We ran DFT-PBEsol on Sr<sub>2</sub>Ru<sub>2</sub>CP<sub>2</sub> (C2/m) and found that its computed energy gap is 0.0 eV.
When B20 PtAl (+1% uniaxial strain along [110]) is calculated with HSEsol, the computed energy gap is 0.0 eV. In experiments on unstrained PtAl (P213), the band gap is 0 eV (a metal, no gap).
When BaLa<sub>2</sub>CuS<sub>5</sub> (I4/mcm) is calculated with DFT-HSE06, the computed energy gap is 0.0 eV.
When Ag<sub>2</sub>ZnCl<sub>4</sub> (C2) is calculated with CAM-B3LYP, the computed energy gap is 6.7 eV.
When Sr<sub>2</sub>Ni<sub>6</sub>Sn (C2/m) (+0.5% uniaxial strain along [100]) is calculated with HSE03, the computed energy gap is 0.0 eV.
We ran GW (G0W0@HSE06) on K<sub>2</sub>Al<sub>2</sub>IBr<sub>5</sub> (P1) (on the lattice of K2In2IBr5) and found that its computed energy gap is 3.2 eV.
When Fr<sub>5</sub>BrClI<sub>3</sub> (P1) (Cm order with 37% unlike pairs) is calculated with DFT-r2SCAN, the computed energy gap is 4.0 eV.
When fcc Ar is calculated with B3LYP, the computed energy gap is 10.3 eV. Experimentally, it has a band gap of 14.16 eV (solid).